Calculated properties

Zr-Ir-Al compound ZrIrAl [P6̄2m] / SevenNet-l3i5 (machine-learned potential) / lowest optical phonon at the zone centre (negative if imaginary): 60.34 cm⁻¹
Pb₄Zr₃O₁₀ (lead zirconium oxide) [I4/mmm] / DFT-LDA / mean electron mass: 0.40 m_e
molysite (FeCl₃) / r2SCAN+SOC (remark: not the ground state) / largest spin moment on one atom: 3.991 μB / largest orbital moment on one atom, in size: 0.026 μB; vs observed: ordered moment 4.3 μB (for Fe, 4.2 K, neutron diffraction)
CsKZn₂P₂ (cesium potassium zinc phosphide) [P3̄m1] / PBEsol+D3 / volume: 25.1 Å³/atom
Ag-Ti compound AgTi₄ [R3̄m] / DFT (PBEsol) (remark: without LO-TO splitting) / top optical phonon: 249 cm-1
BaZnO₂ (barium zinc oxide) [P4/nmm] / HSE06 hybrid DFT / computed band gap: 3.50 eV
C₁₅H₇Cl₂N₄O₂ [P2₁/c], at 0.5 GPa / rVV10 (remark: without LO-TO splitting) / top optical phonon: 3180 cm-1
BaRhIrSn2 [P4/nmm] / SevenNet-l3i5 (machine-learned potential) / energy of formation: -0.52 eV/atom
Hf9Ta2NbO3 [P-3m1], -1.5% uniaxial strain along [0001] / DFT (PBEsol) / volume: 16.8 Å³/atom
NaSbO₃ [Cmcm], +2% uniaxial strain along [010] / r2SCAN meta-GGA / lattice constant a: 7.620 Å / lattice constant b: 7.871 Å / lattice constant c: 7.694 Å / density: 5.549 g/cm³ / mean distance to the nearest neighbour: 2.061 Å / shortest distance from Sb to its first shell of neighbours: 1.971 Å; vs observed: unstrained NaSbO3 (R-3): density 4.8 g/cm³ (powder, commercial grade, about 95% pure)
SrCaFeH₆ (strontium calcium iron hydride) [F4̄3m] / DFT (PBEsol) (remark: without LO-TO splitting) / top optical phonon: 1699 cm-1
CdSiP₂ chalcopyrite / TASK / mean electron mass: 0.35 m_e